Crystal	Symmetry	Functional	Result	observed
SiTe2	P21/c	DFT-HSE06	calculated band-gap energy 1.4 eV	-
half-Heusler ScPdSb	F-43m, #216	DFT-r2SCAN	volume 21 Å³ per atom	-
Na3Mn2SbO6	C2/m	r2SCAN+U	volume 12 Å³ per atom	volume 11.72 Å³/atom (298 K, diffraction)
Ca4SnS5	I4/mmm, #139	r2SCAN+rVV10	net spin moment 0.0 μB/atom	-
SrMoF6	C2/m, #12	r2SCAN+U	ρ 3.04 g/cm3; formation energy ΔE_cp relative to the most competing phases 13 meV atom⁻¹	-
Fe6Ti4O15	P-1, #2	r2SCAN+U	volume 11 Å³ per atom	-
ScCoGa4	Cmcm	DFT-r2SCAN	ρ 6.76 g/cm3; formation energy ΔE_cp relative to the most competing phases 56 meV atom⁻¹; energy of cohesion 3.76 eV per atom; DOS at E_F 0.33 per eV per atom	-
Ba4MgSi2N6	Fddd, #70	DFT-r2SCAN	incompressibility 81 GPa	-
Sc2Pt5Al	Pbam, #55	DFT-r2SCAN	volume 16 Å³ per atom	-
BaNiGe3	I4mm, #107	DFT-r2SCAN	ΔE_f -0.4 eV per atom	-
BaCa(CO3)2	P21/m, #11	DFT-HSE06	calculated band-gap energy 6.7 eV	-
(510) Fe7Ni3 surface	C2/m, #12	DFT-r2SCAN	WF 4.8 eV	-
Mg3MnNi2	Fd-3m, #227	DFT-r2SCAN	ΔE_f -0.2 eV per atom	-
K2MnS2	Ibam	DFT-r2SCAN	maximum atomic magnetic moment μ_max 4.06 μ_B; μ_0M_s 0.00 T; energy advantage of parallel spin alignment over the best alternative arrangement -203 meV per magnetic atom	ordered moment 2.279 μB (orthorhombic K2MnS2 type, single crystal, for Mn, 4 K, single-crystal neutron diffraction)
AgCd2InS4	Cm	r2SCAN+rVV10	incompressibility 59 GPa	-
V2Si2O7	P-1, #2	r2SCAN+U	net spin moment 0.0 μB/atom	-